orthorhombic PbHg<sub>3</sub>SeTe<sub>3</sub> [#25] / HSE06 / calculated minimum vertical band gap: 1.367 eV
beta-quartz SiO<sub>2</sub>, +1.2% strain applied along the [0001] axis / evGW@r2SCAN / calculated minimum vertical band gap: 9.912 eV; vs measured: unstrained SiO2 (P42/mnm): optical gap = 8.75 eV (single crystal, 290 K, optical absorption threshold)
monoclinic Cd<sub>5</sub>Hg<sub>2</sub>STe<sub>6</sub> [#8], +2.4% biaxial strain parallel to (001) / GW (G0W0 from r2SCAN) / calculated minimum vertical band gap: 0.853 eV
Rb3VTe4 [I-43m] / HSE03 / calculated minimum vertical band gap: 1.345 eV
monoclinic La<sub>2</sub>Mo<sub>4</sub>O<sub>15</sub> [#14], +1% biaxial strain parallel to (001) / SOGGA / calculated minimum vertical band gap: 3.343 eV
trigonal Li<sub>3</sub>AcAs<sub>2</sub> [#164] / HSE06 / calculated minimum vertical band gap: 1.462 eV / hole eff. mass (directional harmonic avg.): 0.354 m₀ / G<sub>H</sub>: 39.13 GPa / VRH-averaged elastic modulus E: 93.60 GPa / elastic stiffness c11: 109.2 GPa / elastic stiffness c12: 19.66 GPa
double perovskite LiLa<sub>2</sub>NbO<sub>6</sub>, +1% uniaxial deformation along [001], cell otherwise fixed / HSE06 / calculated minimum vertical band gap: 5.160 eV
orthorhombic SrPbHf<sub>2</sub>O<sub>6</sub> [#44], -0.75% biaxial strain parallel to (100) / r2SCAN / calculated minimum vertical band gap: 4.189 eV